Simulation summary

Ca2Au5Al2 in P4/mmm, -0.5% biaxial strain in the (100) plane / r2SCAN meta-GGA / volume 20.2 Å³ per atom
Y2Zr2O7 in C2/m / HSE06 hybrid DFT / volume 16.3 Å³ per atom
ScTa3B4 in Pmm2 / r2SCAN meta-GGA / volume 11.7 Å³ per atom
Fe14AlSn in Cmmm, +1% biaxial strain in the (010) plane / GGA-PBEsol / volume 11.7 Å³ per atom
wurtzite MgS, started as wurtzite / r2SCAN+D4 / volume 22.5 Å³ per atom; vs lab value: MgS (Fm-3m): volume 17.61 Å³/atom (diffraction)
ZrTaSiSn in P3m1 / OFR2 / volume 20.2 Å³ per atom
CaAg6Pb2 in P4/mmm / MACE-MPA-0 (machine-learned potential) / volume 23.0 Å³ per atom
TaRh in P4/nmm / SCAN+rVV10 / volume 15.7 Å³ per atom
HfGaIr2 in Fm-3m / HSE03 / volume 15.7 Å³ per atom
CaMg5Se6 in C2/m / GGA-PBEsol / volume 21.1 Å³ per atom
ordered Ba0.5Sr0.5Sn2 in P2/m / BEEF-vdW / volume 36.0 Å³ per atom
Sr2YBiO2Te3 in Cm / HSE06 hybrid DFT / volume 28.0 Å³ per atom
Cs2RbRhO6 in Fm-3m, +2% biaxial strain in the (001) plane / GGA-PBEsol / volume 19.3 Å³ per atom
LuCuP2Se6 in P-31c / PET-OMAD-S+D3(BJ) (machine-learned potential) / volume 21.3 Å³ per atom
Y6WO12 in R-3, at 8 GPa / GGA-PBEsol / volume 12.7 Å³ per atom; vs lab value: Y6WO12 (R-3) at ambient pressure: volume 13.45 Å³/atom (diffraction)
rock salt GaTe in Fm-3m / HISS / volume 24.9 Å³ per atom; vs lab value: GaTe (C2/m): volume 29.94 Å³/atom (diffraction)